Formula; Space group; System; Functional; Remark; Result; measured
ordered Ba0.5Sr0.5RuO3; P3m1, no. 156; -; MS-B86bl; doubtful: it includes the strain energy of another functional's geometry; formation energy -1.67 eV per atom; -
AlTaN; P4/nmm, no. 129; -; GGA-PBEsol; without LO-TO splitting; highest optical phonon frequency at Γ 633 cm⁻¹; -
RuPd2NiSi4; Pm; -; PBEsol+DMFT; -; "long-time d-shell moment in the paramagnet (maximum over sites) 0.057 μ_B; max. d-shell μ_inst 1.416 μ_B; quasiparticle mass enhancement 1.095"; -
LaAg2SbTe3S; Pm, no. 6; -; PET-OMat-S+D3(BJ) (machine-learned potential); -; K0 48 GPa; -
TiCu5; F-43m; +1% uniaxial strain along [110]; r²SCAN; -; "ρ 8.066 g/cm^3; average nearest-neighbor distance ⟨dNN⟩ 2.494 Å; shortest Ti–X distance (X in the first shell) 2.768 Å; longest Ti–X distance (X = first-shell neighbor) 2.916 Å; mean transverse strain ε_trans -0.292 %"; -
SnLa2MgO6; R-3, no. 148; -; HSE; -; calculated smallest valence-to-conduction band gap at the same k-point 6.073 eV; -
cubic calcium metasilicate perovskite; -; -; HISS; -; "polycrystalline Poisson's ratio ν (Hill average) 0.219; polycrystalline longitudinal sound velocity 10.77 km s⁻¹; transverse acoustic velocity vT in polycrystalline form 6.462 km s⁻¹; Debye characteristic temperature from elastic data 1025 K"; CaSiO3 (wollastonite, P-1): longitudinal speed of sound = 7.48 km/s, transverse speed of sound = 4.26 km/s, Debye temperature = 594 K (from elastic constants)
Zn6AgRuSr2; C2/m, no. 12; -; HSE; -; cell volume per atom 22.8 Å3/atom; -
Be2Zn5S7; R3m; +2% biaxial strain in the (0001) plane; PET-MAD-S 1.6 (machine-learned potential); -; "E_strained − E_unstrained 7.245 meV atom⁻¹; half-trace of the in-plane stress tensor (compression negative) 3.106 GPa"; -
MoPbF6; Fm-3m, no. 225; -; r²SCAN; -; formation energy -2.62 eV per atom; -
CH4N2Te; P21/c, no. 14; -; rVV10; -; calculated VBM–CBM gap 2.79 eV; -
GeSb2Se4; I-4m2, no. 119; -; vdW-DF3-opt1; -; formation energy -0.16 eV per atom; -
Ti2TaMoC3; P-1; +0.5% biaxial strain in the (010) plane; HSE; -; calculated VBM–CBM gap 0.00 eV; -
Al2V2FeMn3; Fmmm, no. 69; -; r²SCAN; doubtful; "DOS within ~0.2 eV of EF 0.595 states/eV per atom; spin polarisation in the vicinity of the Fermi level -12.02 %; largest single-site spin moment (m_max) 3.279 μ_B"; -
YbPt; Pm-3m; -; MS0; -; cell volume per atom 18.8 Å3/atom; YbPt (Pnma): volume = 20.63 Å³/atom (diffraction)
SnGe2STe2; P-3m1, no. 164; at 3 GPa; MS2; -; calculated VBM–CBM gap 0.00 eV; -